{"compound": "SiO2", "space_group": "P6222", "system": "biaxial ε_∥ = -2%, (0001) plane", "method": "non-SCC DFTB (tight binding)", "energy relative to the unstrained cell [meV/atom]": 4.477, "mean in-plane stress, positive in tension [GPa]": -2.744}
{"compound": "Li2VNbO6", "space_group": "R3", "method": "PET-OMAD-S (machine-learned potential)", "volume [Å³ per atom]": 10}
{"compound": "Be3Zn3S4Se2", "space_group": "Cm", "system": "-0.5% uniaxial strain along [001]", "method": "DFT (PBE)", "volume [Å³ per atom]": 18}
{"compound": "SnSO4", "space_group": "Pnma", "method": "r²SCAN+rVV10", "volume [Å³ per atom]": 14, "experiment": "volume 13.87 Å³/atom (diffraction)"}